compound	symmetry	case	measured	theory	remark	result
IrZnGa	Fdd2	-	-	r2SCAN	-	shear modulus 71 GPa; Young's modulus 189 GPa
Ba2CuNbO6	Fm-3m	-	-	r²SCAN+U	-	volume 13.1 Å³ per atom
MnCo3	P4/mmm	-	Co0.75Mn0.25 (alloy, Fm-3m): saturation moment per atom 0.5 μB (magnetisation)	r2SCAN	-	net moment 2.29 μB per atom
rock-salt lanthanum phosphide	-	-	-	r²SCAN with the gap of HSE06, with independent particles	-	film's extinction coefficient k at 365 nm 1.33; film's refractive index n at 365 nm 3.11
2H-vanadium disulfide	-	-	-	HSE06	the magnetic order is undecided	largest atomic moment 0.99 μB; magnetisation 0.00 T; lead of parallel spins over the best other order 0.0 meV per magnetic atom
CdI	R3m	(0001)-oriented surface	-	r²SCAN+rVV10	-	surface energy 0.10 J/m²
Ge31Si	R-3m	-	-	r2SCAN	-	energy of formation 0.00 eV per atom
Cs2PdSe16	P-4b2	-	-	HSE06	-	calculated least direct gap 1.81 eV
Mg2NbO2F3	Pmn2_1	-	-	r2SCAN	-	net moment 0.00 μB per atom
Ti3Po2O10	C2/c	-	-	r2SCAN	-	volume 11.9 Å³ per atom
MgHfS3	R-3	-	-	r²SCAN+rVV10	-	density 4.82 g/cm³; energy above competing phases 33 meV/atom; cohesive energy 5.28 eV/atom
hafnium sulfate	P-3m1	-	-	HSE06	-	mean hole mass within the layers in HSE06 7.27 mₑ
Li6C3Cl2	Pbca	-	-	HSE06	-	volume 13.1 Å³ per atom
SrLa5BiSe7	P1	-	-	Meep, on r²SCAN with the gap of HSE06	-	wire-grid extinction ratio at 248 nm 39.9 dB; wire-grid transmittance at 248 nm 42 %
PaRu3C	Pm-3m	-	-	r²SCAN+rVV10	-	net moment 0.00 μB per atom
silicon nitride	P6_3/m	temperature: 300	Si3N4 (β, P63/m): thermal conductivity 180 W/(m K) (single crystal, along c, single grain within a sintered ceramic, thermoreflectance microscopy)	r2SCAN	-	lattice thermal conductivity along c at 300 K by the Boltzmann equation in r2SCAN 263.98 W/(m K)
HgCdZn	I4mm	-	-	r2SCAN	-	energy of formation 0.08 eV per atom
zinc germanium nitride	Pca2_1	(100)-oriented surface	-	r2SCAN	-	surface energy 2.08 J/m²
Cd3Te2S	Cc	-	-	HSE06 with spin-orbit coupling where it matters, at 300 K	-	density-of-states mass of the holes in HSE06 0.55 mₑ; density-of-states mass of the electrons in HSE06 0.12 mₑ
BeIn2GeN4	I-4	-	-	r²SCAN+rVV10	-	calculated least direct gap 1.44 eV
Si2O3Br2	C2	-	-	r2SCAN	-	energy of formation -2.23 eV per atom
palladium dioxide	Pa-3	-	-	HSE06	-	calculated least direct gap 1.15 eV
Cs2Au	Pbcn	-	-	r2SCAN	the magnetic order is undecided	net moment 0.19 μB per atom
La3MnON4	I4/mcm	-	-	r2SCAN	-	largest atomic moment 1.40 μB; magnetisation 0.00 T; lead of parallel spins over the best other order -25 meV per magnetic atom